Computed values

At the PBEsol level, the (100) face of intermetallic Ag2PdSn (Pmn21, #31) (4.7 Å thick film) shows an electron work function of 4.43 eV. At the PBE level, a Nb substitutional on Ta in potassium sodium tantalum oxide (KNaTa2O6) (P4/mmm, #123) (1 of 6 replaced) shows an energy of substitution of 0.62 eV. At the PBE level, orthorhombic ZnGeN2 shows a cell volume per atom of 11.8 A^3/atom. When it is measured, the volume is 11.40 Å³/atom (diffraction). According to SevenNet-0 (machine-learned potential), a H substitutional on O in ilmenite LiNbO3 (1 of 24 replaced) has an energy of substitution of 3.38 eV. According to LDA, hafnium zirconium chloride (HfZrCl6) (P-31m, #162) has a cell volume per atom of 24.1 A^3/atom. At the PET-OMat-S (machine-learned potential) level, a neutral missing P atom in wurtzite AlP (P63mc, #186) (36-atom supercell, P-rich conditions) shows a ΔE_f of 3.85 eV. At the PBE+D3(BJ) level, a 2D sheet of SnGeSe4 (P2/m, #10) (2-layer stack) (remark: doubtful) shows an electron work function of 5.67 eV. At the PBE level, a P substitutional on Se (next to 3 Sb) in a sheet of InSbSe3 (x_P = 8.33%) shows a height difference Δz between the highest and lowest atoms of 6.729 Å, an average nearest-neighbor distance at the 3-coordinate dopant site of 2.641 Å and an areal strain based on area per atom of -1.817 %. According to PBEsol, the (001) face of GeSiO4 (P21/c, #14) (9.3 Å thick film) has an IP of 7.18 eV. At the PBEsol level, the (100) face of barium niobium manganese arsenide (BaNbMnAs2) (I-4m2, #119) (4.0 Å thick film) shows a magnetic moment of 0.38 μ_B/atom. At the SCAN level, gallium aluminum antimonide (Ga5AlSb6) (P3m1, #156) shows a calculated highest occupied to lowest unoccupied eigenvalue gap of 0.124 eV. At the PBE level, the (10-10) face of intermetallic CoMn (R-3m, #166) (3.5 Å thick film) (remark: doubtful) shows a DOS near E_F (about ±0.2 eV) of 2.012 states/eV per atom.